First-principles data

At the BLYP level, iron pyrite (FeS2) (remark: of the electrons alone, at long wavelengths) shows an index of refraction (n) of 4.48 and a birefringence of 0.000. In experiments on it, the refractive index is 3.07.
According to HSE06+D3, santarosaite (CuB2O4) (remark: of the electrons alone, at long wavelengths) has an index of refraction (n) of 1.77 and a birefringence of 0.0221. Experimentally, it has a refractive index of 1.75 (at 589 nm) and a size of the birefringence of 0.0031 (at 800 nm, 293 K, static birefringence at the 1.55 eV probe energy).
According to HSE06, rock-salt RbF (remark: of the electrons alone, at long wavelengths) has an index of refraction (n) of 1.40 and a birefringence of 0.000. Measurements on it find a refractive index of 1.396 (at 589 nm, 298 K).
According to B3LYP, rock-salt AgCl (remark: of the electrons alone, at long wavelengths) has an index of refraction (n) of 2.00 and a birefringence of 0.000. When it is measured, the refractive index is 2.071 (cubic, 293 K).
According to HSE06, bixbyite In2O3 (Ia-3, No. 206) (remark: of the electrons alone, at long wavelengths) has an index of refraction (n) of 2.01 and a birefringence of 0.000. When it is measured, the refractive index is 1.95 (at 1250 nm).
At the HSE06 level, Ni3(BO3)2 (Pnnm) (on the r2SCAN structure) (remark: on the structure from r²SCAN, of the electrons alone, at long wavelengths) shows an index of refraction (n) of 1.90 and a birefringence of 0.0558.
According to r2SCANh, orthorhombic Ba1 O5 Tm2 Zn1 (Pnma, No. 62) (remark: of the electrons alone, at long wavelengths) has an index of refraction (n) of 1.99 and a birefringence of 0.0130.
At the HSE06+D3 level, monoclinic Al2 Mo3 O12 (P21/c, No. 14) (remark: D3 may have made this false; of the electrons alone, at long wavelengths) shows an index of refraction (n) of 1.74 and a birefringence of 0.0206.
According to HSE06, cubic Ba1 F3 Li1 (Pm-3m, No. 221) (with r2SCAN cell and atomic positions) (remark: on the structure from r²SCAN, of the electrons alone, at long wavelengths) has an index of refraction (n) of 1.56 and a birefringence of 0.000. Measurements on it find a refractive index of 1.5 (at 589 nm).
At the HSE06+D3 level, diamond-cubic Ge (Fd-3m) (remark: of the electrons alone, at long wavelengths) shows an index of refraction (n) of 3.85 and a birefringence of 0.000. Measurements on it find a refractive index of 4 (diamond, 300 K).
According to PBE, rock-salt RbBr (Fm-3m, No. 225) (remark: of the electrons alone, at long wavelengths) has an index of refraction (n) of 1.57 and a birefringence of 0.000. Measurements on it find a refractive index of 1.5528 (fcc, at 589 nm).
At the LDA level, wolframite-type MgWO4 (remark: of the electrons alone, at long wavelengths) shows an index of refraction (n) of 2.11 and a birefringence of 0.227. Experiment gives it a refractive index of 2.016 (at 1064 nm, middle principal value, prisms).
According to RPBE, anglesite (PbSO4) (Pnma, No. 62) (remark: of the electrons alone, at long wavelengths) has an index of refraction (n) of 1.81 and a birefringence of 0.0612. In experiments on it, the refractive index is 1.89 (anglesite, at 589 nm) and the size of the birefringence is 0.017 (anglesite, single crystal, at 589 nm).
According to PBEsol, NiTa2O6 (P42/mnm) (remark: of the electrons alone, at long wavelengths) has an index of refraction (n) of 2.66 and a birefringence of 0.0300.
According to LDA, BaY2ZnO5 (Pnma) (remark: of the electrons alone, at long wavelengths) has an index of refraction (n) of 2.15 and a birefringence of 0.0238.
At the PBEsol level, tetragonal Ba1 La2 O5 Zn1 (I4/mcm, No. 140) (remark: of the electrons alone, at long wavelengths) shows an index of refraction (n) of 2.21 and a birefringence of 0.0285.
According to HSE06, siderite (FeCO3) (R-3c, No. 167) (r2SCAN+D3 geometry) (remark: on the structure from r²SCAN+D3, of the electrons alone, at long wavelengths) has an index of refraction (n) of 1.80 and a birefringence of 0.227. In experiments on FeCO3 (R-3c), the refractive index is 1.789 (calcite type, geometric mean of ordinary (twice) and extraordinary indices) and the size of the birefringence is 0.242 (siderite, at 589 nm).
At the PBE level, BaTi5O11 (P21/c) (remark: of the electrons alone, at long wavelengths) shows an index of refraction (n) of 2.42 and a birefringence of 0.0709.
At the r2SCAN+U+rVV10 with independent particles and r2SCAN+U+rVV10's gap, at long wavelengths level, trigonal Br2 Fe1 (P-3m1, No. 164) (at the r2SCAN+U+rVV10 geometry) shows an index of refraction (n) of 2.07 and a birefringence of 0.101.
At the B3LYP level, orthorhombic Ba1 Er2 O5 Zn1 (Pnma, No. 62) (remark: of the electrons alone, at long wavelengths) shows an index of refraction (n) of 1.98 and a birefringence of 0.0155.
According to RPBE, fluorite-type SrCl2 (Fm-3m) (remark: of the electrons alone, at long wavelengths) has an index of refraction (n) of 1.66 and a birefringence of 0.000. In the lab, it shows a refractive index of 1.6.
At the BLYP level, α-GeSe (remark: it relaxed far from the starting structure; of the electrons alone, at long wavelengths) shows an index of refraction (n) of 2.08 and a birefringence of 1.04. Experimentally, GeSe (Pnma) has a refractive index of 4.25 (at 589 nm).
According to revPBE+D3, CdI2-type CoBr2 (remark: D3 may have made this false; of the electrons alone, at long wavelengths) has an index of refraction (n) of 2.83 and a birefringence of 0.714.
According to r2SCAN, AgI (F-43m) (remark: of the electrons alone, at long wavelengths) has an index of refraction (n) of 2.15 and a birefringence of 0.000. Experimentally, it has a refractive index of 2.22 (sphalerite, at 589 nm). Experimentally, AgI (iodyrite, P63mc) has a size of the birefringence of 0.01 (single crystal, at 589 nm).